Task: estimate the TM result for Mg6Pd2Ga (space group P-3m1, trigonal).
Answer: mean atomic volume 18 Å^3/atom

Q: What does rVV10 give for Sb2SnSe5 (space group P1) (-0.8% biaxial strain in the (001) plane)?
A: The mean atomic volume is 33 Å^3/atom.

Task: estimate the HSE06 hybrid DFT result for epsilon-Ti2N.
Answer: mean atomic volume 12 Å^3/atom
Measurements on it find a volume of 12.37 Å³/atom (diffraction).

Task: estimate the HSE06 hybrid DFT result for Zr2As (space group I4/mmm, tetragonal) (at 4 GPa).
Answer: mean atomic volume 19 Å^3/atom

Q: What does r2SCAN meta-GGA give for Cu2MgGeTe4 (space group I-42m, tetragonal)?
A: The mean atomic volume is 28 Å^3/atom.

Task: estimate the HSE12 result for Li4Be4AsP3 (space group Imm2).
Answer: mean atomic volume 14 Å^3/atom

Task: estimate the DFT (PBEsol) result for Be3HgS2Se2 (space group Fmm2, orthorhombic).
Answer: mean atomic volume 18 Å^3/atom

Task: estimate the SG4 result for Zr6Ta3Ir2Rh (space group Cmmm).
Answer: mean atomic volume 18 Å^3/atom

Q: What does r2SCAN meta-GGA give for Nb2Mo4IrPt (space group Pmmm, orthorhombic)?
A: The mean atomic volume is 16 Å^3/atom.

Task: estimate the r2SCAN meta-GGA result for Al3Ga2As5 (space group Imm2).
Answer: mean atomic volume 23 Å^3/atom

Task: estimate the HSEsol result for HfNb2Ru3 (space group P4/mmm, tetragonal).
Answer: mean atomic volume 16 Å^3/atom

Q: What does DFT (PBEsol) give for Ga2AlB3N2As4 (space group Cm, monoclinic)?
A: The mean atomic volume is 14 Å^3/atom.

Task: estimate the r2SCAN meta-GGA result for HfPtNiZn (space group F-43m, cubic).
Answer: mean atomic volume 15 Å^3/atom

Q: What does r2SCAN meta-GGA give for BaCa4Te5 (space group C2/m) (-1.5% biaxial strain in the (001) plane)?
A: The mean atomic volume is 34 Å^3/atom.

Task: estimate the optB88-vdW result for In2Ga3PAs4 (space group R3m, rhombohedral).
Answer: mean atomic volume 25 Å^3/atom

Q: What does PET-OMat-S (machine-learned potential) give for LiIn2BiS2 (space group I-4m2, tetragonal)?
A: The mean atomic volume is 28 Å^3/atom.